{"compound": "PdMnRb₂Br₆", "space_group": "No. 225", "method": "r²SCAN+U+rVV10", "Rb-site Vzz [×10²¹ V/m²]": 0.00, "Mn-site Vzz [×10²¹ V/m²]": 0.00, "Pd-site Vzz [×10²¹ V/m²]": 0.00, "Br-site Vzz [×10²¹ V/m²]": 33.4, "η of the EFG at Br": 0.00, "unsigned quadrupole coupling constant (QCC) of Br [MHz]": 249}
{"compound": "Al₉Co₂Ba", "space_group": "No. 191", "method": "r2SCAN", "computed bandgap [eV]": 0.00, "experiment": "band gap 0 eV (hexagonal BaFe2Al9 type, metallic, no gap)"}
{"compound": "NpTl₂K₃S₆", "space_group": "No. 12", "method": "r²SCAN+rVV10", "absolute value of the spin moment μS at the Np site (SOC included) [Bohr magnetons]": 2.80}
{"compound": "ZrMgNa₂S₄", "space_group": "No. 10", "method": "r2SCAN", "CBM effective mass [m_e]": 0.66}
{"compound": "MgCuP₂O₇", "space_group": "No. 2", "method": "r²SCAN+U", "⟨q_Bader⟩(Cu) [e]": 1.34, "⟨q_Bader⟩(Mg) [e]": 1.79, "⟨q_Bader⟩(P) [e]": 3.90, "⟨q_Bader⟩(O) [e]": -1.56}
{"compound": "Mg14CoAlO16", "space_group": "Pmmm", "method": "r²SCAN+U", "a-axis electron effective mass [m_e]": 0.37, "effective mass of electrons along the crystallographic b axis [m_e]": 0.38, "me* along c [m_e]": 0.38}
{"compound": "Sc₆Ba₅O₁₄", "space_group": "No. 36", "method": "r²SCAN shifted to the HSE06 gap", "refractive index at 589 nm for light polarized along a": 1.87, "refractive index along the b axis at 589 nm": 1.85, "RI at 589 nm (along c)": 1.87}
{"compound": "ScAu₂FeO₆", "space_group": "No. 15", "method": "r²SCAN+U", "energy offset ΔE to the next same-spin valence band [eV]": 0.00}
{"compound": "BiTi₆Sb", "space_group": "No. 38", "method": "r2SCAN", "worst-axis ρ0λ [×10⁻¹⁶ Ω m²]": 32.0}
{"compound": "Al₄Rh₂LaSr", "space_group": "No. 38", "method": "r2SCAN", "interband imaginary permittivity ε″ at 3 eV": 11, "interband imaginary permittivity ε″ at 5 eV": 5.5}
{"compound": "KSc(SeO4)2", "space_group": "C2/m", "method": "r²SCAN with spin–orbit coupling", "valence-band spin splitting Δv [meV]": 0.00, "valence-band spin-splitting coefficient α [eV Å]": 0.00, "energy separation of the spin-split conduction bands [meV]": 0.00, "linear spin-splitting coefficient of the conduction band [eV Å]": 0.00}
{"compound": "BiAu₂Sb", "space_group": "No. 59", "method": "r²SCAN+rVV10", "11 component of the elastic stiffness tensor in Voigt notation [GPa]": 119, "12 component of the elastic stiffness tensor in Voigt notation [GPa]": 72.2, "13 component of the elastic stiffness tensor in Voigt notation [GPa]": 89.0, "22 component of the elastic stiffness tensor in Voigt notation [GPa]": 166, "23 component of the elastic stiffness tensor in Voigt notation [GPa]": 72.1, "33 component of the elastic stiffness tensor in Voigt notation [GPa]": 117}
{"compound": "Ti₄CaS₈", "space_group": "No. 166", "method": "HSE06", "computed bandgap [eV]": 0.00}
{"compound": "Ru₃CoLa₄Si₄", "space_group": "No. 115", "method": "r2SCAN", "La 5d partial density of states at the Fermi level per eV per La atom": 1.03, "La 4f partial density of states at the Fermi level per eV per La atom": 0.074, "Co 3d partial density of states at the Fermi level per eV per Co atom": 0.33, "Ru 4d partial density of states at the Fermi level per eV per Ru atom": 0.44, "Si 3p partial density of states at the Fermi level per eV per Si atom": 0.22}
{"compound": "α-SnSe", "space_group": "Pnma", "system": "119Sn Mössbauer spectrum", "method": "r²SCAN+rVV10", "isomer shift at Sn nuclei (CaSnO₃ or SnO₂ standard) [mm/s]": 3.29, "quadrupole splitting ΔEQ of Sn [mm/s]": 0.97, "Sn-site Vzz [×10²¹ V/m²]": -11.5, "η of the EFG at Sn": 0.32}
{"compound": "Rh₂AuS₄", "space_group": "No. 227", "method": "r2SCAN", "Re(ε) at 633 nm": 9.0, "optical dielectric constant (imaginary part, 633 nm)": 13}